Simulation summary

PBEsol predicts that HfNiSi in I4/mmm (remark: doubtful) has a λ_ep of 0.377. PBEsol gives W3TiN4 in Pm (remark: doubtful) a λ_ep of 0.292 and an electron mean free path at 300 K of 4.846 nm. r2SCAN gives SrLaSi2 in Cmcm a λ_ep of 0.328 and an electron mean free path at 300 K of 5.756 nm. Experimentally, PdTe2 (P-3m1) has an electron–phonon coupling constant of 0.59 (polycrystal, by McMillan's formula, McMillan formula with mu* = 0.13). r2SCAN gives PdTe2 in Pnnm a λ_ep of 0.629 and an electron mean free path at 300 K of 4.668 nm.